Calculated properties

Crystal; Space group; experiment; Functional; Theoretical band-gap energy [eV]
AgAl2ITe3; Cm, No. 8; -; HSE06 hybrid DFT; 2.05
Ba2GeSe5Sn; Cmc21, No. 36; -; r2SCAN+rVV10; 0.00
CsPuRhS3; P21/m, No. 11; -; HSE06 hybrid DFT; 0.00
Cl8Na6Sn; Fm-3m, No. 225; -; r2SCAN+rVV10; 3.76
CaPPd2Si; I4mm, No. 107; -; r2SCAN meta-GGA; 0.00
AsHgK; P63/mmc, No. 194; band gap 0.14 eV (single crystal, thermal activation fit of resistivity); HSE06 hybrid DFT; 0.00
Br3C2Ce4I2; C2/m, No. 12; -; HSE06 hybrid DFT; 0.00
SrPd6SiAs3; P-6m2; -; r2SCAN meta-GGA; 0.00